First-principles data

TaAs [No. 71] was studied in MN15-L, where its density of states within about 0.2 eV of the Fermi energy equals 0.514 states/eV per atom and its average band velocity magnitude at E_F equals 5.015 10⁵ m/s.
Ga3BP4 [R3m] (at 5 GPa) was studied in WC, where its computed band gap equals 0.73 eV.
BeCu2GeTe2Se2 [C2] was studied in OFR2, where its formation energy from the elements equals -0.27 eV per atom.
K₄Be₄AsP₃ [No. 44] was studied in PET-MAD-S 1.6 (machine-learned potential), where its formation energy from the elements equals -0.56 eV per atom.
NiSe2 [P-3m1] was studied in r2SCAN+D3(BJ), where its density of states within about 0.2 eV of the Fermi energy equals 0.434 states/eV per atom and its average band velocity magnitude at E_F equals 4.969 10⁵ m/s.
Within SevenNet-0 (machine-learned potential), Co₂B [No. 12] is found to have a bulk modulus K of 261 GPa.
Fr2Li3Cl5 [C2/m] was studied in DFT (PBEsol) (remark: without LO-TO splitting), where its highest optical phonon frequency at Γ equals 384 cm^-1.
Within PBEsol+D3(BJ), β-Cu₂HgI₄ [No. 121] (+3% strain applied along the [001] axis) is found to have a computed band gap of 0.67 eV. In experiments on Cu2HgI4 (I-42m), the band gap is 1.96 eV (film, optical measurement).
Within LDA+U, NiC₂N₂S₂ [No. 2] is found to have a highest spin magnetic moment among all atomic sites of 1.604 μ_B. Experimentally, NiC2N2S2 (C2/m) has an ordered moment of 1.75 μB (for Ni, at 1.5 K, by neutron diffraction, on a powder).
AgSc3As2Se2 [P-4m2] was studied in DFT-LDA (remark: without LO-TO splitting), where its highest optical phonon frequency at Γ equals 285 cm^-1.
Al₂GeTe [No. 122] was studied in DFT (PBEsol), where its computed band gap equals 0.98 eV.
Mg2MnHgTe4 [P3m1] was studied in HSE06 hybrid DFT (remark: not the ground state), where its net magnetic moment μ equals 0.62 μ_B/atom.